## ordered Hf0.5Ti0.5Si (space group No. 11)
PET-OMAD-S (machine-learned potential) results
volume per atom: 15.7 Å^3/atom

## Ni2AlAs (nickel aluminum arsenide) (space group No. 31), (100) face, 7.0 Å thin film
DFT (PBE) results
surface energy: 1.38 J/m2

## NaCrSe2 (space group R-3m), Pt substituting for Cr, 14.3% Pt
LAK results
total magnetization of the cell: 17.03 μ_B
highest spin magnetic moment among all atomic sites: 3.101 μ_B

## Ti4CrFe2Ni (space group R3m)
DFT (PBE) results
D(E) averaged from about 0.4 eV below to about 0.4 eV above E_F: 0.869 states/eV per atom

## ordered Mg0.5Cd0.25Zn0.25O (space group No. 160)
DFT (PBE) results
a: 3.103 Å
lattice parameter c: 30.89 Å
volumetric mass density: 5.616 g/cc
⟨d_NN⟩: 2.174 Å
minimum distance between any two atoms: 2.131 Å

## Ta2O5 (space group Pbam), neutral O vacancy (site 2 of 3), 28-atom cell
B3LYP results
calculated width of the largest electronic gap close to E_F: 2.701 eV
calculated energy gap between occupied and unoccupied states: 2.179 eV
measured: undoped Ta2O5 (phase not stated): band gap = 4.2 eV (300 K)

## ordered Cd0.75Zn0.25Te (space group No. 215), arsenic dopant on a tellurium site (AsTe), 1-in-16 replacement
PET-OMAD-S+D3(BJ) (machine-learned potential) results
substitution energy E_sub: 1.02 eV

## Ti3Nb3Al2C4 (space group P3m1), N substituting for C (site 2 of 4), 25% N
DFT (PBEsol) results
D(E) averaged from about 0.4 eV below to about 0.4 eV above E_F: 0.302 states/eV per atom

## Sr3CdF8 (strontium cadmium fluoride) (space group No. 221)
HSE06@PBE results
calculated width of the largest electronic gap close to E_F: 6.830 eV
calculated energy gap between occupied and unoccupied states: 6.830 eV

## ZnPbNP(11-20) slab (space group No. 156), 7.5 Å thin film
rVV10 results
workfunction: 5.13 eV

## WRu (space group R-3m), (11-20) surface, 5.5 Å film
r²SCAN+SOC results
workfunction: 4.41 eV

## BiSb3Se3Te3, neutral Se vacancy (next to 2 Bi and 4 Sb) in a sheet, 20-atom cell
PBEsol+D3(BJ) results
remark: doubtful
electron affinity χ: 4.10 eV

## Mg5CdO6 (magnesium cadmium oxide) (space group No. 12), (100) face, 4.6 Å thin film
r2SCAN meta-GGA results
remark: doubtful: it includes the strain energy of another functional's geometry
surface energy: 2.63 J/m2

## HfNbC2 (hafnium niobium carbide) (space group No. 187), (11-20) face, 4.8 Å thin film
r2SCAN meta-GGA results
workfunction: 3.61 eV

## SnSi5 (tin silicide) (space group No. 10)
DFT (PBEsol) results
remark: doubtful
G_H: 50.51 GPa
Young's modulus (Voigt–Reuss–Hill average): 125.6 GPa
VRH Poisson's ratio: 0.243
Vickers hardness predicted by an empirical model: 7.628 GPa
isotropic aggregate V_P: 6.765 km s⁻¹
transverse elastic wave velocity in the polycrystal: 3.942 km s⁻¹

## WTiS4 (space group Imma)
DFT-LDA results
remark: doubtful: it includes the strain energy of another functional's geometry
E_form: -1.04 eV per atom

## In2Ga3AlAs3P3 (space group Cm)
GFN1-xTB (tight binding) results
transverse elastic wave velocity in the polycrystal: 2.537 km s⁻¹
Θ_D (elastic): 294.5 K

## Nb (space group Im-3m), (110) surface, 6.9 Å film
PET-OMAD-S (machine-learned potential) results
surface energy: 2.12 J/m2
measured: Nb (Im-3m): mean surface energy = 2.1 J/m² (high temperature, printed temperature unit doubtful)

## LiC (lithium carbide) (space group No. 71), aluminum dopant on a carbon site (AlC), 1-in-16 doping, with -1.5% equibiaxial strain parallel to (100)
revPBE results
calculated width of the largest electronic gap close to E_F: 1.067 eV
calculated energy gap between occupied and unoccupied states: 0.000 eV

## Li2TiF6 (lithium titanium fluoride) (space group No. 136), (001) face, 4.5 Å thin film
DFT-LDA results
electron affinity χ: 3.62 eV

## B20 CoSi(001) slab, 8.8 Å thin film
DFT (PBE) results
remark: doubtful: it includes the strain energy of another functional's geometry
surface energy: 1.89 J/m2

## BeFeNiSi (beryllium iron nickel silicide) (space group No. 216), (110) face, 7.6 Å thin film
DFT (PBE) results
remark: doubtful
workfunction: 4.92 eV

## B2NP (space group No. 160)
PW91 results
calculated band gap: 0.46 eV

## PtNiSi2 (space group Pmc21), (110) surface, 8.8 Å film
SevenNet-0 (machine-learned potential) results
surface energy: 0.85 J/m2

## Rb2K3Cl5 (space group C2/m), (010) surface, 10.7 Å film
DFT (PBEsol) results
⟨d_NN⟩: 3.203 Å
vertical distance between the film's topmost and bottommost nuclei: 8.188 Å
minimum distance between any two atoms: 3.129 Å

## 1T-TaS2 (space group No. 164), nanosheet, layer count 1
DFT (PBE) results
workfunction: 5.05 eV
measured: TaS2 (P-3m1): work function = 5.2 eV

## ZrO2 (zirconium oxide), film, in (101) orientation,, thickness of about 15 Å, with substitution of the outermost O by Se
DFT (PBEsol) results
IP: 5.95 eV

## YPaO4 (space group I41/amd)
r²SCAN0 results
calculated band gap: 5.54 eV

## FeCo3 intermetallic (space group No. 123), ruthenium dopant on a cobalt site (RuCo) (next to 12 Co), 1-in-24 replacement
DFT (PBEsol) results
substitution energy E_sub: 0.69 eV

## ordered MgCdSn0.5Si0.5O4 (space group No. 44)
r2SCAN meta-GGA results
E_form: -2.15 eV per atom

## SnSi2 (tin silicide) (space group No. 119)
DFT (PBEsol) results
calculated energy gap between occupied and unoccupied states: 0.182 eV

## As2S3 (space group P-1), sheet, 2 layers
PBEsol+D3(BJ) results
CBM effective mass: 1.42 m_0